Simulation summary

LaHf2Hg3In6 in C2/m by MACE-MPA-0 (machine-learned potential) → volume 24 Å^3/atom
Mg2SnGeP4 in I-4 by SCAN+rVV10 → volume 23 Å^3/atom
HgTl2PbCl4 in C2/m, (100) plane strained biaxially by -2% by r²SCAN+SOC → volume 31 Å^3/atom
Pb3SiGe4 in Amm2 by PBEsol → volume 29 Å^3/atom
CaLa2AgAl3Ge2 in Amm2 by MS-PBEl → volume 23 Å^3/atom
ordered GaP0.5Sb0.5 in R3m by PET-OMAD-S (machine-learned potential) → volume 24 Å^3/atom
LaNi in C2/m by PBEsol → volume 25 Å^3/atom
Mg3Ga2O6 in R3m, (0001) plane strained biaxially by -0.8% by PBEsol → volume 11 Å^3/atom
Ca3MgAg5La3 in Imm2 by PBEsol → volume 26 Å^3/atom
Zn2Ga3AlO8 in R-3m, -3% biaxial strain in the (0001) plane by PBEsol → volume 10 Å^3/atom
Cs2CaCl4 in I4/mmm by r²SCAN+D3(BJ) → volume 35 Å^3/atom
CaAg2S2 in P-3m1 by PBEsol → volume 20 Å^3/atom
AlB2P3 in P3m1 by PBEsol → volume 14 Å^3/atom
GeS2 in I-42d, at 2 GPa by LDA (remark: doubtful: it relaxed to a cell whose proportions differ from the given one's by over 8%) → volume 20 Å^3/atom [experimental value: GeS2 (I-42d) at ambient pressure: volume 22.88 Å³/atom (diffraction)]
Ga3InP3Sb in Amm2 by GFN1-xTB (tight binding) → volume 24 Å^3/atom
Ge7S2SeTe4 in R3m by LDA → volume 23 Å^3/atom
Ag5Pd in P-62m by HSEsol → volume 16 Å^3/atom
Fr2Rb2Cu3AgTe4 in Cm by PET-MAD-S 1.6 (machine-learned potential) → volume 34 Å^3/atom
Hf3C2 in R-3m by r²SCAN+rVV10 → volume 15 Å^3/atom
NbCoSi2 in P4/nmm by PET-OMat-S (machine-learned potential) → volume 14 Å^3/atom
Mg3CdTeS3 in R3m by vdW-DF3-opt2 → volume 26 Å^3/atom
Sr2ScTaO6 in I4/m by BEEF-vdW → volume 14 Å^3/atom
Ti2AlC in R-3m by rev-vdW-DF2 → volume 14 Å^3/atom
MgTe in R3m by r²SCAN → volume 34 Å^3/atom [experimental value: MgTe (P63mc): volume 33.00 Å³/atom (diffraction)]
Be4SO3 in Amm2 by r²SCAN+D3(BJ) → volume 9 Å^3/atom
LaPd2 in Fd-3m by optPBE-vdW → volume 21 Å^3/atom
Co2NbSi2 in I4/mmm, (100) plane strained biaxially by +2.4% by SevenNet-l3i5 (machine-learned potential) → volume 13 Å^3/atom
ordered AlP0.5As0.5 in Pmc21 by r²SCAN → volume 22 Å^3/atom
beta-Ta2H in C222 by SCAN → volume 13 Å^3/atom
Zr3As in Pm-3n by PET-OMat-S (machine-learned potential) → volume 20 Å^3/atom
Cs2PdSe2 in Immm by PBEsol → volume 31 Å^3/atom
MnCoZn4 in P4/mmm, -1% uniaxial strain along [100] by PET-OMat-S (machine-learned potential) → volume 13 Å^3/atom